Simulation summary

Task: estimate the LDA result for S$_{\mathrm{N}}$ (next to 3 Mo and 3 Nb) in MoN$_3$Nb$_2$ (space group P$\bar{6}$m2) (sublattice concentration 1/12).
Answer: density of states within about 0.4 eV of the Fermi energy 0.341 states/eV per atom

Q: What does PBE give for a nanosheet of SeSnTe?
A: The a-axis lattice constant is 3.971 Å, the cell length b is 6.943 Å, the nearest-neighbor distance averaged over all atoms is 2.816 Å, the vertical height h between the lowest and highest atoms is 3.595 Å and the mean Se–neighbor distance (3 nearest neighbors) is 2.758 Å.

Task: estimate the revPBE+D3(BJ) result for Li2Ag2Cl3Br (space group R3m) (remark: doubtful: it includes the strain energy of another functional's geometry).
Answer: formation energy from the elements -1.24 eV atom⁻¹

Task: estimate the LDA result for the Al$_2$NP (11$\bar{2}$0) surface (space group P3m1) (d$_{slab}$ = 5.2 Å).
Answer: theoretical minimum direct band gap 1.539 eV

Task: estimate the PBE result for Bi substituting for Sn in SnGe (space group F-43m) (1 in 16).
Answer: density of states within about 0.4 eV of the Fermi energy 0.134 states/eV per atom

Task: estimate the PBE+D3 result for ordered In$_{0.125}$Ga$_{0.875}$Se (space group P3m1).
Answer: theoretical widest gap in the density of states around E$_F$ 0.629 eV and theoretical occupied-unoccupied gap 0.629 eV

In experiments on undoped SnO2 (P42/mnm), the band gap is 3.6 eV (300 K, optical).
Q: What does r2SCAN give for a neutral Sn interstitial in SnO2 (space group P42/nmc) (24-atom cell)?
A: The theoretical widest gap in the density of states around E$_F$ is 0.789 eV and the theoretical occupied-unoccupied gap is 0.000 eV.

Q: What does r2SCAN give for Be$_{\mathrm{Al}}$ (site 3 of 3) in ordered Ga$_{0.5}$Al$_{0.5}$As (space group P3m1) (sublattice concentration 1/12)?
A: The energy of substitution is 1.29 eV.

Q: What does PBE give for Hf$_{\mathrm{Ti}}$ in CNTaTi (space group P4/mmm) (sublattice concentration 1/8)?
A: The density of states within about 0.4 eV of the Fermi energy is 0.353 states/eV per atom.

Measurements on NiSi (Pnma) find a volume of 12.10 Å³/atom (diffraction).
Q: What does PBE give for MnP-type nickel monosilicide?
A: The volume per atom is 12.2 Å³/atom.

Task: estimate the r2SCAN result for N$_{\mathrm{O}}$ in CrO$_4$Re (space group P$\bar{4}$3m) (dopant: N, 6.25%).
Answer: a-axis lattice constant 4.358 Å, mean distance between the dopant and its 2 nearest neighbours 1.828 Å and relative change in volume per atom -1.207 %

Task: estimate the PBE+D3(BJ) result for a nanosheet of GeSe$_6$Sn$_2$ (space group R$\bar{3}$) (3-layer stack).
Answer: nearest-neighbor distance averaged over all atoms 2.618 Å, vertical height h between the lowest and highest atoms 15.07 Å and mean interlayer spacing ⟨d⟩ 5.970 Å

Q: What does BLYP give for ordered TiSi$_{0.5}$Ge$_{1.5}$ (space group P2/c)?
A: The density of states within about 0.4 eV of the Fermi energy is 0.433 states/eV per atom.

Task: estimate the B3LYP result for a nanosheet of S$_4$SnZr (space group P2/m) (2-layer stack).
Answer: theoretical minimum direct band gap 2.082 eV

Q: What does LDA give for the WC-type molybdenum monophosphide (11$\bar{2}$0) surface (d$_{slab}$ = 8.0 Å)?
A: The electron work function is 4.76 eV.

Task: estimate the MACE-MPA-0 (machine-learned potential) result for GeNiPd$_3$Pt$_2$Si$_2$ (space group Pm).
Answer: v$_t$ (polycrystal) 1.992 km/s and elastic-constant Debye temperature T$_D$ 275.6 K

Q: What does PBE give for a (10-10) film of InSc2N3 (about 11 Å thick ({211} on the underlying cubic axes), with As for the outermost N)?
A: The density of states within about 0.2 eV of the Fermi energy is 0.258 states/eV per atom.

Q: What does PBE+D3(BJ) give for Bi2Nb2TeSe7 (space group Pm)?
A: The volume per atom is 26.2 Å³/atom.

Q: What does PBEsol give for CsRb3Li2In2Cl12 (space group R3m)?
A: The hole conductivity effective mass (directional harmonic mean) is 1.508 mₑ and the ΔH$_{mix}$ relative to Cs$_2$LiInCl$_6$ (R$\bar{3}$m) and Rb$_2$LiInCl$_6$ (R$\bar{3}$m) is 0.583 meV/atom.

Q: What does PET-OMat-S (machine-learned potential) give for ZnCd3TeSe3 (space group R3m)?
A: The B$_0$ is 44 GPa.

Task: estimate the r2SCAN result for LiLaTi2O6 (space group Pmm2).
Answer: a-axis lattice constant 3.875 Å, cell length b 7.747 Å and c-axis length 3.947 Å

Q: What does MACE-MPA-0 (machine-learned potential) give for V$_{\mathrm{Nb}}^{0}$ in WC-type niobium mononitride (in the niobium-rich limit, using a cell of 54 atoms)?
A: The ΔE$_f$ is 2.38 eV.

Task: estimate the LDA result for the AgAu$_3$In (11$\bar{2}$0) surface (space group P3m1) (d$_{slab}$ = 9.2 Å).
Answer: electron work function 4.94 eV

Q: What does WC give for the AlSiSr (11$\bar{2}$0) surface (space group P$\bar{6}$m2) (d$_{slab}$ = 8.5 Å)?
A: The electron work function is 3.69 eV.